First-principles data

compound; symmetry; system; experimental value; functional; remark; result
Ga₃Al₃AsP₅; P1; +1.5% shear strain between [100] and [001]; -; GFN1-xTB (tight binding); -; "strain-induced change in total energy 0.701 meV/atom; shear stress 0.692 GPa"
LiAu₃; I4/mmm; +2.25% biaxial strain in the (001) plane, other dimensions held; -; WC; -; "electronic density of states near the Fermi level (within about 0.2 eV) 0.253 states/eV per atom; mean Fermi velocity ⟨v_F⟩ 10.59 10⁵ m/s; strain-induced change in total energy 13.78 meV/atom; direction-averaged in-plane stress σ_ip (positive for tension) 5.615 GPa"
B2 SiRu; -; -; -; optB88-vdW; without LO-TO splitting; highest Γ-point phonon frequency 196 1/cm
TaCoCu; Imma; -; -; PET-OMat-S (machine-learned potential); -; "G_H 81.32 GPa; VRH Young's modulus 213.4 GPa; VRH Poisson's ratio 0.312; longitudinal wave velocity of the polycrystalline aggregate 4.833 km s⁻¹; S-wave velocity of the polycrystalline material 2.527 km s⁻¹; Θ_D (elastic) 356.2 K"
TaSi; Cmmm; -; -; PET-MAD-S 1.6 (machine-learned potential); -; lowest ω_opt(Γ) (< 0 if imaginary) -135.4 1/cm
ReO3-type aluminium fluoride; -; -; -; WC; doubtful; hole eff. mass (directional harmonic avg.) 2.268 m₀
α-PbO2-type tin dioxide; Pbcn; -; bulk modulus 199 GPa (powder, X-ray diffraction in a diamond anvil cell); PET-OMat-S (machine-learned potential); -; bulk modulus B 167 GPa
smithsonite (zinc carbonate); -; at 10 GPa; -; GGA-PBE; -; conduction-band effective mass 0.71 m₀
Ta₄RuN₅; P-6m2; -; -; r²SCAN; -; E_f -0.88 eV atom⁻¹
AuAlSb₄O₁₂; P2/m; -; -; SevenNet-l3i5 (machine-learned potential); -; "G_H 31.59 GPa; VRH Young's modulus 87.77 GPa"
Sc₂In₂AlN₅; R3m; +1.6% biaxial strain in the (0001) plane; -; GGA-PBE; -; computed E_gap 1.05 eV
ThSbTe; P4/nmm; +1% biaxial strain in the (001) plane; -; MACE-MPA-0 (machine-learned potential); -; "strain-induced change in total energy 2.667 meV/atom; direction-averaged in-plane stress σ_ip (positive for tension) 1.409 GPa"